Computed values

compound, space group, functional, formation enthalpy [eV atom⁻¹], measured
Ag6CdBr8, "Fm-3m, cubic", r²SCAN+rVV10, -0.56, -
Ca3Ga2Sn3O12, "I41/acd, tetragonal", DFT-r2SCAN, -2.40, -
LaVGe3, "P63/mmc, hexagonal", DFT-r2SCAN, -0.64, -
Zn2NiSeO6, "R3, rhombohedral", r²SCAN+U, -1.22, -
Bi7Ru16TaO48, "P-31m, trigonal", DFT-r2SCAN, -1.24, -
Ba3In4Bi4, "C2/m, monoclinic", r²SCAN+rVV10, -0.64, -
YFe4Al8, I4/mmm, DFT-r2SCAN, -0.38, -
BaAg2O2, "I41/amd, tetragonal", DFT-r2SCAN, -1.28, -
Na2HfSi2O7, "P-1, triclinic", r²SCAN+rVV10, -3.06, -
MgMo2O4, "Fd-3m, cubic", r²SCANh, -2.13, -
K2SnBr6, "P21/c, monoclinic", r²SCAN+rVV10, -1.36, "formation enthalpy -1214 kJ/mol (at 298 K, by solution calorimetry)"
Nb2Se, "C2/m, monoclinic", DFT-PBEsol, -0.58, -